DFT results

Al₂N₅Sc₃ (C2/m, no. 12) | DFT-HSE06 | V/N 10.1 Å3/atom
Al₂Au₂GaNiTi₃ (Amm2, no. 38) | HSE12s | V/N 15.4 Å3/atom
LiAuGe2 (P-6m2) | DFT-PBEsol | V/N 31.3 Å3/atom
A15 Cr₃Pt, at 4.5 gigapascals | DFT-PBEsol | V/N 12.1 Å3/atom; vs experimental value: Cr3Pt (Pm-3n) at ambient pressure: volume 13.03 Å³/atom (diffraction)
In2AlN3 (P-3m1), at 3 GPa | DFT-r2SCAN | V/N 11.0 Å3/atom
CsInZrF6 (C2) | DFT-r2SCAN (remark: doubtful: it relaxed to a cell whose proportions differ from the given one's by over 8%) | V/N 23.3 Å3/atom
PdPt₂Sn (P4/mmm, no. 123) | SOGGA | V/N 15.7 Å3/atom
Cd₂HgS₂SnTe₂ (Cm, no. 8) | DFT-PBEsol | V/N 30.1 Å3/atom
Ag₅In (P6̄2m, no. 189) | HSEsol | V/N 17.5 Å3/atom
Sc2GaAlN4 (P4/mmm), at 2.5 GPa | DFT-HSE06 | V/N 10.1 Å3/atom
MgCd3S2Se2 (Pm) | DFT-r2SCAN | V/N 26.4 Å3/atom
Al₄BSb₅ (Cm, no. 8) | AM05 | V/N 26.9 Å3/atom
BaMg₂Sb₂ (C2/c, no. 15) | PET-OMat-S+D3(BJ) (machine-learned potential) | V/N 30.9 Å3/atom; vs experimental value: BaMg2Sb2 (P-3m1): volume 31.92 Å³/atom (diffraction)
GeInO₃ (P3̄1m, no. 162) | r2SCAN+D3(BJ) | V/N 14.5 Å3/atom
Ga₂NiRhSr (I4̄m2, no. 119) | DFT-r2SCAN | V/N 18.6 Å3/atom
LaHf2Al4 (I4/mmm) | MACE-MPA-0 (machine-learned potential) | V/N 20.7 Å3/atom